{"formula": "VNbCN", "sg": "P3m1", "case": "(11-20) surface, 4.3 Å film", "xc": "PBEsol", "workfunction [eV]": 3.96}
{"formula": "Ga3AlPAs3", "sg": "Cm", "case": "(010) facet, thickness t = 9.9 Å", "xc": "HSE06@PBE", "calculated smallest valence-to-conduction band gap at the same k-point [eV]": 1.810}
{"formula": "Ag3AsO4 (silver(I) arsenate)", "sg": "P-43n", "xc": "PBEsol", "crystal density [g/cc]": 6.786, "mean nearest-neighbor separation [Å]": 1.959, "unit-cell edge length a [Å]": 6.094, "average bond length from As to its 4 closest atoms [Å]": 1.731, "expt.": "density 6.657 g/cm³ (298 K), a = 6.132 Å (H2_1, 90 K, diffraction)"}
{"formula": "rutile germania", "case": "neutral V_Ge, 24 atoms/cell", "xc": "mBJ", "total spin magnetic moment of the cell [μ_B]": 4, "maximum spin magnetic moment on a single atom [μ_B]": 0.643}
{"formula": "Ga4AlAs5", "sg": "I-4", "case": "(100) facet, thickness t = 13.6 Å", "xc": "PBEsol", "CBM depth below vacuum [eV]": 3.57}
{"formula": "A-type Lu2O3", "sg": "P-3m1", "case": "Pb substituting for Lu, under -1.5% of biaxial strain in the (0001) plane, 1 in 12", "xc": "PBE0", "calculated widest band gap in the vicinity of the Fermi level [eV]": 3.234, "calculated energy gap between occupied and unoccupied states [eV]": 1.599, "maximum spin magnetic moment on a single atom [μ_B]": 0.287, "expt.": "undoped Lu2O3 (cubic, Ia-3): band gap 5.8 eV"}
{"formula": "In2TeSe", "sg": "P1", "case": "As_Se (site 3 of 4), 1 of 8 replaced", "xc": "PET-OMAD-S+D3(BJ) (machine-learned potential)", "energy of substitution [eV]": 1.01}
{"formula": "IrTe2 (iridium ditelluride)", "sg": "C2/m", "xc": "PBE", "average volume per atom [Å³ per atom]": 24.7, "expt.": "IrTe2 (C2): volume 23.77 Å³/atom (100 K, diffraction)"}
{"formula": "TaMoS4", "case": "Sb_Mo in a sheet, 25% Sb-doped", "xc": "PBE", "electronic density of states near the Fermi level (within about 0.4 eV) [states/eV per atom]": 0.314}
{"formula": "LiAlS2 (lithium aluminum disulfide)", "sg": "P3m1", "case": "(11-20) facet, thickness t = 9.4 Å", "xc": "HSE03", "E_vac − E_VBM [eV]": 6.55}
{"formula": "Cd3HgTe4", "sg": "P-43m", "xc": "PBEsol+D3(BJ)", "average volume per atom [Å³ per atom]": 32.8}
{"formula": "NbTe4 (niobium tetratelluride)", "sg": "P4/mcc", "case": "(110) facet, thickness t = 18.7 Å", "xc": "PET-OMat-S (machine-learned potential)", "surface formation energy [J/m^2]": 0.09}